DFT results

Au$_{2}$SnS$_{3}$ [Cmc2$_{1}$] / r2SCAN+rVV10 / atomic volume 24.9 Å^3/atom
Co3GaAl3 [R-3m] / r2SCAN / atomic volume 12.8 Å^3/atom
Zn$_{2}$InPN$_{4}$ [Pmn2$_{1}$] / r2SCAN / atomic volume 11.5 Å^3/atom
YAlTiO$_{5}$ [Pbam] / r2SCAN / atomic volume 10.9 Å^3/atom
Pb$_{3}$Zr$_{2}$TiO$_{9}$ [Cm] / r2SCAN / atomic volume 14.0 Å^3/atom
CoSiF$_{6}$ [R$\bar{3}$] / r2SCAN+U / atomic volume 11.1 Å^3/atom
K$_{2}$SrBe$_{2}$F$_{8}$ [R$\bar{3}$m] / r2SCAN / atomic volume 13.1 Å^3/atom
SrLaCuO$_{4}$ [I4mm] / r2SCAN / atomic volume 13.1 Å^3/atom
rocksalt PbTe [Fm$\bar{3}$m] / r2SCAN+rVV10 / atomic volume 34.2 Å^3/atom; vs experiment: volume = 33.73 Å³/atom (diffraction)
majindeite (Mg$_{2}$Mo$_{3}$O$_{8}$) / r2SCAN+U / atomic volume 11.4 Å^3/atom; vs experiment: volume = 10.93 Å³/atom (293 K, diffraction)
AgCuHgSnS$_{4}$ [I$\bar{4}$] / r2SCAN / atomic volume 22.9 Å^3/atom
Y$_{2}$AlVO$_{6}$ [P2$_{1}$/c] / r2SCAN+U / atomic volume 10.7 Å^3/atom
Mo3S3Br [R-3] / r2SCAN / atomic volume 19.9 Å^3/atom; vs experiment: volume = 19.46 Å³/atom (diffraction)
V2O5 [Pnma] / r2SCAN+rVV10 / atomic volume 12.4 Å^3/atom; vs experiment: V2O5 (Pmmn): volume = 12.80 Å³/atom (292 K, diffraction)
CaBi2Se4 [R-3m] / r2SCAN+rVV10 / atomic volume 28.3 Å^3/atom
CuSO4 [Pnma] / r2SCAN / atomic volume 11.4 Å^3/atom; vs experiment: volume = 11.36 Å³/atom (diffraction)